Simulation summary

Crystal; Space group; Case; Functional; Calculated bandgap energy [eV]; measured
Li₂ZrN₂ (lithium zirconium nitride); P-3m1; start: r²SCAN; GW (G₀W₀@r2SCAN); 2.9; -
sulvanite-type Cu3VTe4; P-43m; -; an optimally tuned hybrid with spin-orbit coupling; 1.0; -
Hf5AgBi3; P63/mcm; -; r2SCAN; 0.0; -
lanthanum bismuth oxide (LaBi₅O₉); Cm; -; HSE06; 2.1; -
Sn₃SbTe₂; Pnma; -; r2SCAN+rVV10; 0.0; -
sodium bismuth zinc oxide (Na₃BiZn₂O₆); C2/m; -; r2SCAN; 1.7; -
copper vanadium oxide (CuV₅O₁₂); C2; -; HSE06; 1.4; -
CuBS₂; I-42d; -; HSE06; 2.8; band gap = 3.61 eV (powder, UV-Vis diffuse reflectance)
ScAsTe; Pnma; -; HSE06; 0.5; -
Sb3AsS6; Pmc21; -; HSE06; 1.4; -
MgBF₅; C2/c; -; HSE06; 10.0; -
In3AsP2; Cc; -; G0W0 with spin-orbit coupling; 1.0; -
ScBa₂SbO₆; Fm-3m; -; HSE06; 5.4; band gap = 4.2 eV (powder, diffuse reflectance)
La-Mg-Ni compound LaMg₄Ni₂; I4/mmm; -; r2SCAN; 0.0; -
ZnRe₂O₈ (zinc perrhenate); P-3m1; -; rev-vdW-DF2; 4.0; -
MgCN₂ (magnesium cyanamide); I-42d; -; HSE06; 5.5; -